compound & space group & theory & result & measured \\
\hline
orthorhombic Li7V2O2Br9 & Immm, orthorhombic & r2SCAN+U+rVV10 & volume 19.3 Å³ per atom & - \\
LiV3O6 & P1 & r2SCAN+U & theoretical band gap 0.60 eV & - \\
rhombohedral Cs3Au3SbP & R3m, rhombohedral & r2SCAN+rVV10 & volume 33.9 Å³ per atom & - \\
triclinic Fe5CoP2 & P1, triclinic & r²SCAN & largest atomic moment 2.77 μB; magnetisation 1.66 T; size of the spin polarisation at Fermi level 54 %; lead of parallel spins over the best other order 30 meV per magnetic atom & - \\
KSnBi & P63mc & r2SCAN+rVV10 & volume 38.0 Å³ per atom & - \\
trigonal RbNaBe2As2 & P-3m1, trigonal & r²SCAN & net moment 0.00 μB per atom & - \\
monoclinic AcNi2Sn2 & P21/m, monoclinic & PBEsol, from the elastic constants & longitudinal sound speed of a polycrystal 3.86 km/s; shear sound speed of a polycrystal 1.79 km/s; Debye temperature from the elastic constants 217 K & - \\
rhombohedral Bi2TeSe2 & R3m, rhombohedral & r2SCAN+rVV10 & net moment 0.00 μB per atom & - \\
rhombohedral Li2CrReO6 & R3, rhombohedral & r2SCAN+U & energy of formation -2.14 eV per atom & - \\
LiCrTcO4 & C2221 & r2SCAN+U & net moment 0.00 μB per atom & - \\
tetragonal Gd3Ag7In2 & I4/mmm, tetragonal & r²SCAN & shear modulus 19.1 GPa; Young's modulus 53 GPa & - \\
rhombohedral La2CdS2I4 & R-3m, rhombohedral & r2SCAN+rVV10 & density 4.93 g/cm³; energy above competing phases 32 meV/atom; cohesive energy 4.10 eV/atom & - \\
monoclinic Li4Fe6O11 & C2, monoclinic & r²SCAN & volume 11.6 Å³ per atom & - \\
Tl2PtCl6 & Fm-3m & r²SCAN & volume 26.5 Å³ per atom & volume = 25.79 Å³/atom (diffraction) \\
NaCa2IO6 & P21/c & r²SCAN & energy of formation -1.98 eV per atom & - \\
triclinic Cs6In2Pb3Sn4 & P1, triclinic & r²SCAN & volume 51.2 Å³ per atom & - \\